Simulation summary

| compound | space group | system | observed | functional | theoretical electronic band gap [eV] |
|---|---|---|---|---|---|
| tetragonal CuKN$_{2}$Ti | P$\bar{4}$m2, #115 | - | - | GW (G0W0@LDA) | 1.65 |
| orthorhombic HfO$_{8}$Zr$_{3}$ | Pmm2, #25 | applied [100]–[010] shear of +4.5% | - | HSE06@PBE | 5.98 |
| tetragonal Al$_{6}$VZr | P4/mmm, #123 | applied [110]–[001] shear of +0.75% | - | PBEsol | 0.00 |
| monoclinic Ba$_{2}$Ge$_{4}$Ni$_{5}$ | C2/m, #12 | +1.6% (010) biaxial strain, out-of-plane dimension fixed | - | PBEsol | 0.00 |
| orthorhombic HfO$_{8}$TiZr$_{2}$ | Cmm2, #35 | - | - | HSE06 | 4.22 |
| cubic GeO$_{4}$Si | F$\bar{4}$3m, #216 | - | - | GW (G0W0@PBE) | 7.37 |
| cubic As$_{4}$Sn$_{3}$ | P$\bar{4}$3m, #215 | - | - | WC | 0.43 |
| rutile-type O$_{2}$Si | - | - | optical gap = 8.75 eV (single crystal, 290 K, optical absorption threshold) | HSE06 | 7.30 |
| orthorhombic GeHfO$_{4}$ | Pmn2$_{1}$, #31 | - | - | r2SCAN | 2.74 |
| rhombohedral Al$_{2}$AsP | R3m, #160 | +3% (0001) biaxial strain, out-of-plane dimension fixed | - | HSE06@PBE | 2.13 |
| hexagonal Na$_{3}$Sb | - | - | band gap = 1.1 eV (α) | HSE06@PBE | 1.05 |
| C15 Al$_{2}$Y | - | in the unit cell of LuAl$_{2}$ | unstrained Al2Y (Fd-3m): band gap = 0 eV (a metal, no gap) | r2SCAN | 0.00 |